DFT results

Formula  Space group  System  Theory  Remark  Result  lab value
monoclinic HfMoAs₄(010) surface  No. 8  10.1-Å-thick slab  GGA-PBE  -  E_vac − E_F 4.42 eV  -
MgAg  C2/m  -  GGA-PBE  -  density of states within about 0.4 eV of the Fermi energy 0.311 states/eV per atom  -
trigonal CaMg₂Bi₂  No. 164  neutral V_{Bi} defect, 30 atoms per supercell  GGA-PBEsol  -  mean radial shift ⟨Δr⟩ of the defect's first neighbours (negative if inward) -0.120 angstrom; greatest distance moved by any host atom 0.333 angstrom  -
fluorite-type CoSi₂(111) surface  -  12.4-Å-thick slab  GGA-PBE  -  specific surface energy 1.48 J m-2  -
loellingite FeAs₂  -  neutral V_{Fe} defect, 24-atom simulation cell, Fe-rich chemical potentials  PET-OMat-S (machine-learned potential)  -  ΔE_f 2.00 eV  -
triclinic HfZr₇O₁₆  No. 1  -  GGA-PBEsol  -  heat of formation -3.58 eV/atom  -
trigonal Ru₂Rh₃Co₃  No. 156  Zn_{Rh} defect (site 1 of 3), 8.33% Zn substitution  GGA-PBEsol  -  lattice parameter a 2.632 angstrom; lattice constant c 16.66 angstrom; mean distance between the dopant and its 12 nearest neighbours 2.613 angstrom; ΔV/V (per-atom volumes) -0.186 %  -
GaN  -  Sn_{Ga} defect, substitution level 1/18  DFT-LDA  doubtful: it includes the strain energy of another functional's geometry  substitution energy 3.14 eV  -
rock-salt CsH  -  K_{Cs} defect, substitution level 1/27  HSE06@PBE  -  computed largest energy gap near the Fermi level 3.185 eV; computed HOMO-LUMO gap 3.185 eV  CsH (Fm-3m): band gap 4.4 eV (at zero pressure)
rhombohedral Mg₂Ni₃P  No. 166  neutral P_{Mg} defect, vs. pure elements, 24 atoms/cell  GGA-PBEsol  doubtful: it includes the strain energy of another functional's geometry  ΔE_f 0.86 eV  -
hexagonal Ti₂SiGe(112̄0) surface  No. 187  5.2-Å-thick slab  DFT-LDA  -  density of states within about 0.2 eV of the Fermi energy 0.911 states/eV per atom  -
Hf2ZrGeO8  P2/m  neutral Li interstitial, 24-atom cell, from the pure elements  MACE-MPA-0 (machine-learned potential)  -  ΔE_f -1.21 eV  -
Cu5Al  P2/m  -  r²SCAN  doubtful: it includes the strain energy of another functional's geometry  heat of formation -0.09 eV/atom  -
tetragonal SnSiO₄  No. 141  neutral V_{Sn} defect, 36 atoms per supercell  GGA-PBE  -  total magnetization of the cell 4 μB; largest on-site spin moment 0.456 μB  -
Zn₂PI  -  neutral V_{Zn} defect (3-fold site) in a sheet, vs. pure elements, 36 atoms/cell  GGA-PBE  doubtful  ΔE_f 2.58 eV  -
monoclinic ScVAs₂Cl₂  No. 6  2D form, number of layers: 1  PBE+D2  doubtful  E_vac − E_F 5.03 eV  -
YScAl2N4  Cmmm  -  GGA-PBE  -  harmonic mean of the directional hole effective masses 0.271 mₑ; maximum phonon frequency at Γ (simulation cell) 717.8 cm-1  -
rhombohedral Sb  R-3m  As substituting for Sb, 6.25% As  GGA-PBEsol  doubtful: the k-mesh, or the interpolation on it, may be too coarse  density of states within about 0.4 eV of the Fermi energy 0.185 states/eV per atom  -
hcp Cd(101̄0) surface  -  10.2-Å-thick slab  GGA-PBEsol  -  average nearest-neighbour interatomic distance 2.926 angstrom; slab thickness d between the centres of the outermost atoms 8.008 angstrom; minimum nearest-neighbour distance 2.926 angstrom  -
tetragonal SiGe  No. 119  As_{Ge} defect (next to 2 Ge and 2 Si), biaxial ε_∥ = -0.8% on (001), doping level 1/15  GGA-PBEsol  doubtful: the k-points may have missed a band edge, or a crossing of bands  computed largest energy gap near the Fermi level 0.420 eV  Si0.5Ge0.5 (alloy, amorphous): optical gap 1.43 eV (film, hydrogenated a-Si,Ge:H, about 50 at.% Ge, magnetron sputtered, Tauc plot)
monoclinic Mg₂Zn₃SeTe₄  No. 8  neutral V_{Mg} defect (next to 4 Te), 30 atoms per supercell  GGA-PBE  -  mean radial shift ⟨Δr⟩ of the defect's first neighbours (negative if inward) -0.265 angstrom; greatest distance moved by any host atom 0.300 angstrom  -
15R-ZnS  -  neutral V_{S} defect (site 3 of 5), 40 atoms per supercell  HSE06@PBE  -  computed largest energy gap near the Fermi level 2.532 eV; computed HOMO-LUMO gap 2.532 eV  undoped ZnS (cubic, F-43m): band gap 3.68 eV (298 K)
monoclinic YSc₂In₂N₅(110) surface  No. 12  9.4-Å-thick slab  SevenNet-0 (machine-learned potential)  -  specific surface energy 1.49 J m-2  -
orthorhombic GeSe  -  neutral V_{Se} defect, 32 atoms per supercell  HSEsol  -  computed largest energy gap near the Fermi level 0.977 eV; computed HOMO-LUMO gap 0.977 eV  undoped GeSe (Pnma): band gap 1.0 eV (single crystal, optical absorption)